Benchmark for antiferrodistortive SrTiO3

Electron mass. Calculations give 0.61 m_e with DFT (PBE), 0.655 m_e with AM05+U, 0.573 m_e with HSE06 hybrid DFT, 0.633 m_e with r2SCAN meta-GGA, 0.801 m_e with GLLB-SC, 0.62 m_e with PW91, 0.577 m_e with DFT-LDA, 0.64 m_e with mBEEF and 0.58 m_e with DFT (PBEsol). Measurements give 1.5 m_e (single crystal, quantum oscillations).

Debye temperature. Calculations give 653.2 K with DFT-LDA, 647.2 K with r2SCAN meta-GGA, 573 K with DFT (PBEsol) and 603.5 K with DFT (PBE). Measurements give 515 K (single crystal, calorimetric, relaxation calorimetry).

Lattice constant c. Calculations give 7.751 Å with DFT-LDA, 7.796 Å with HSE06 hybrid DFT, 7.898 Å with DFT (PBE), 7.838 Å with r2SCAN meta-GGA and 7.815 Å with DFT (PBEsol). Measurements give 7.798 Å (tetragonal, below 105 K) and 7.796 Å (50 K).

Band gap. Calculations give 2.31 eV with r2SCAN meta-GGA, 1.93 eV with DFT (PBE), 1.92 eV with DFT (PBEsol), 3.58 eV with B3LYP, 4.12 eV with PBE0, 3.47 eV with GW (G₀W₀@PBE), 1.90 eV with DFT-LDA, 2.51 eV with LAK, 4.07 eV with PBEsol0, 3.46 eV with GW (G₀W₀@r²SCAN), 2.91 eV with mBJ, 2.01 eV with rVV10, 3.74 eV with GW (G₀W₀@HSE06) and 3.47 eV with HSE06+D3(BJ)-ATM. In the lab it is 3.22 eV (perovskite, single crystal, 8 K, photoluminescence) and 3.26 eV (perovskite, single crystal, 3 K, optical absorption).

Volume. Calculations give 12.25 Å³/atom with MACE-MPA-0 (machine-learned potential), 12.22 Å³/atom with DFT (PBE), 11.92 Å³/atom with r2SCAN meta-GGA, 11.8 Å³/atom with DFT (PBEsol), 11.49 Å³/atom with DFT-LDA, 12.27 Å³/atom with MS-B86bl, 11.91 Å³/atom with PET-MAD-S 1.6 (machine-learned potential), 11.96 Å³/atom with rev-vdW-DF2, 11.81 Å³/atom with HSE06 hybrid DFT, 12 Å³/atom with SevenNet-0+D3(BJ) (machine-learned potential), 12.26 Å³/atom with CHGNet 0.3.0 (machine-learned potential), 11.88 Å³/atom with AM05, 12.12 Å³/atom with optB88-vdW and 11.7 Å³/atom with N12. Measurements give 11.84 Å³/atom (diffraction).

Static dielectric constant. Calculations give 86.57 with PBEsol+U+D3(BJ)-ATM and 312 with DFT-LDA. Experiment gives 25460 (perovskite, single crystal, fit to experimental dielectric data).

Lattice constant a. Calculations give 5.558 Å with DFT (PBE), 5.528 Å with r2SCAN meta-GGA, 5.435 Å with DFT-LDA, 5.496 Å with DFT (PBEsol) and 5.504 Å with HSE06 hybrid DFT. In the lab it is 5.507 Å (50 K), 5.51 Å (tetragonal, below 105 K) and 5.511 Å (diffraction).